First-principles data

DFT-r2SCAN gives a Sn substitutional on Si (site 6 of 7) in triclinic Si7C3Ge4 in No. 1 (1/14 substitution) an energy of substitution of 0.48 eV.

TASK predicts that a (0001) surface slab of Au2Ag3 (approximately 12 Å thick, {111} in cubic notation, with copper replacing the outermost silver) has an electronic DOS in a window of about ±0.2 eV centered on the Fermi energy of 0.273 states/eV per atom.

In experiments on bulk SnTiO3 (R-3), the band gap is 1.82 eV (powder, diffuse reflectance). GW (G₀W₀@PBEsol) predicts that a 2D sheet of ilmenite-type SnTiO3 in No. 148 (2 ML) has a calculated band gap of 3.28 eV.

PET-MAD-S 1.6 (machine-learned potential) predicts that orthorhombic CsNa2H2F in No. 71 (remark: doubtful: it relaxed to a cell whose proportions differ from the given one's by over 8%) has a VRH shear modulus G of 9.47 GPa, an isotropic Young's modulus in the Voigt–Reuss–Hill (VRH) scheme of 24.82 GPa, a polycrystalline Poisson's ratio ν (Hill average) of 0.310, a polycrystalline P-wave velocity of 3.386 km s⁻¹, a speed of sound (shear waves, polycrystal) of 1.776 km s⁻¹ and an elastic-constant Debye temperature TD of 223.9 K.